Simulation summary

According to PET-OMat-S (machine-learned potential), a neutral Ge-on-Sn antisite in SnSi3Ge4 (P-4m2) (32-atom cell, from the pure elements) has an E_f of -0.25 eV.
At the PBEsol level, the (11-20) surface of HfZr3N4 (P-6m2) (4.7 Å film) shows an average nearest-neighbor distance ⟨d_NN⟩ of 2.107 Å, a vertical distance between the film's topmost and bottommost nuclei of 3.011 Å and a closest atom–atom distance of 2.045 Å.
According to PBE, a (010) thin film of AlBa₂Sb (thickness: approx. 10 Å, indexing: ordered cell) has a work function φ of 2.83 eV.
According to HSE06@PBE, a (11-20) slab of trigonal PdRb₂C₂ (P-3m1, no. 164) (slab thickness = 10.7 Å) has a calculated VBM–CBM gap of 2.01 eV. When PdRb2C2 (P-3m1) is measured, the optical gap is 2.77 eV (at the absorption edge's inflection point, at an unstated temperature, by diffuse reflectance, on a powder).
At the PBE+D3(BJ) level, a two-dimensional crystal of rhombohedral InTe (indium monotelluride) (R3m, no. 160) (2-layer-thick film) (remark: doubtful) shows an effective mass of electrons of 0.12 mₑ.
According to LDA, hexagonal GaSe (gallium selenide) (P6₃/mmc, no. 194) (remark: doubtful: it includes the strain energy of another functional's geometry) has a ΔH_f of -0.34 eV/atom. In the lab, GaSe (phase not stated) shows a formation enthalpy of -35 kcal/mol (298 K, combustion calorimetry).
According to PBE+D3, a two-dimensional crystal of monoclinic CuAgF₄ (P2₁/c, no. 14) (1 layer thick) has a ΔH_f of -1.21 eV/atom.
According to PBE+D3(BJ), a two-dimensional crystal of monoclinic ZrHfSe₂Te₂ (P2/m, no. 10) (2-layer-thick film) has an average nearest-neighbor distance ⟨d_NN⟩ of 2.741 Å, a thickness d from the bottommost to the topmost atom of 10.18 Å and an average interlayer spacing of 6.435 Å.
According to vdW-DF, a (110) slab of 3C-silicon carbide (F-43m, no. 216) (H-terminated 18.6 Å slab) has a CBM depth below vacuum of 3.44 eV.
At the WC level, triclinic VTiP₄O₁₄ (P1, no. 1) (remark: doubtful: it includes the strain energy of another functional's geometry) shows a ΔH_f of -2.30 eV/atom.
At the r2SCAN level, gallium replacing zinc in trigonal ZnCd₂MgS₄ (P3m1, no. 156) (substitution level 1/4) (remark: doubtful: the moment doesn't fit the electron count, so bands are partly filled on this k-mesh) shows a total magnetic moment per cell of 0.666 μ_B and a largest local magnetic moment (spin contribution) of 0.188 μ_B.
According to PBE+D3(BJ), tetragonal PbF₄ (lead tetrafluoride) (I4/mmm, no. 139) has an atomic volume of 15.6 Å³ per atom. Experiment gives it a volume of 14.48 Å³/atom (diffraction).
According to PET-OMAD-S (machine-learned potential), Sc3In3AlGaN8 (Cm) has an atomic volume of 11.1 Å³ per atom.
At the HSE06@PBE level, the (001) surface of HfGeO4 (I41/a) (5.3 Å film) shows a CBM depth below vacuum of 3.77 eV.
At the HSEsol level, monoclinic Zn₂MgO₃ (Cm, no. 8) shows a calculated VBM–CBM gap of 3.10 eV. When Zn2MgO3 (alloy, P63mc) is measured, the band gap is 3.99 eV (film, optical transmission).
According to PBEsol, a (100) slab of orthorhombic Sn₂Au (Pbca, no. 61) (slab thickness = 10.4 Å) has a density of states within about 0.2 eV of the Fermi energy of 0.428 states/eV per atom.
According to PBE, orthorhombic PdPBr (P2₁2₁2₁, no. 19) has a calculated VBM–CBM gap of 0.15 eV.
According to rigid-ion Morse (force field), a (11-20) slab of trigonal ZnMgO₂ (P3m1, no. 156) (slab thickness = 4.9 Å) has a surface energy per unit area of 1.27 J/m².
At the r2SCAN+rVV10 level, a two-dimensional crystal of rhombohedral Sb₂Se₂Te (R3m, no. 160) (3-layer-thick film) (remark: doubtful) shows an ionization potential of 5.62 eV.
At the PBE level, L12 CuPt3 (Pm-3m) shows a ΔH_f of -0.12 eV/atom.
At the PBE level, fluorite-type cobalt disilicide (Fm-3m, no. 225) shows a unit cell dimension a of 5.358 Å, a density of 4.970 g cm⁻³, an average nearest-neighbor distance ⟨d_NN⟩ of 2.320 Å and a closest atom–atom distance of 2.320 Å. Measurements on it find a = 5.376 Å (fluorite type) and a density of 4.94 g/cm³ (cubic, theoretical density).
At the PBE level, germanium replacing aluminum in a sheet of AlPN₂ (x_Ge = 12.5%) (remark: doubtful) shows a work function φ of 4.02 eV.
According to PBEsol, a (100) slab of orthorhombic NiZrGe₂ (Pmn2₁, no. 31) (slab thickness = 3.9 Å) (remark: doubtful) has a density of states within about 0.2 eV of the Fermi energy of 0.460 states/eV per atom.
According to LDA, a two-dimensional crystal of rhombohedral In₂SeS (R3m, no. 160) (2-layer-thick film) has an effective mass of electrons of 0.17 mₑ.
According to GFN1-xTB (tight binding), monoclinic AlIn₃N₄ (Pm, no. 6) has an atomic volume of 16.1 Å³ per atom.
At the PET-OMat-S (machine-learned potential) level, a neutral tantalum vacancy (next to 3 S and 4 Se) in monoclinic Ta₂PdS₃Se₃ (Cm, no. 8) (27-atom cell, chemical potentials of the pure elements) (remark: doubtful: it includes the strain energy of another functional's geometry) shows an E_f of 5.55 eV.
At the PBE+D3(BJ) level, CsK3Cl4 (C2/m) shows a calculated maximum bandgap in the neighbourhood of the Fermi energy of 4.933 eV and a calculated HOMO-LUMO gap of 4.933 eV.
At the MACE-MPA-0 (machine-learned potential) level, the (110) surface of VN (F-43m) (7.7 Å film) shows a surface energy per unit area of 1.18 J/m².
According to PBE+D3(BJ), orthorhombic In₂O₂ClBr (Pmm2, no. 25) has an atomic volume of 20.6 Å³ per atom.
At the LDA+U level, vanadium replacing tungsten in tetragonal MoWO₆ (P4mm, no. 99) (substitution level 1/4) (remark: doubtful) shows a total magnetic moment per cell of 0.021 μ_B and a largest local magnetic moment (spin contribution) of 0.002 μ_B.
According to rSCAN, the (11-20) surface of alpha-LiAlO2 (R-3m) (5.6 Å film) has a CBM depth below vacuum of 2.19 eV.
At the PBEsol level, a (11-20) slab of rhombohedral ZnBe₃S₂Se₂ (R3m, no. 160) (slab thickness = 7.2 Å) shows a surface energy per unit area of 0.43 J/m².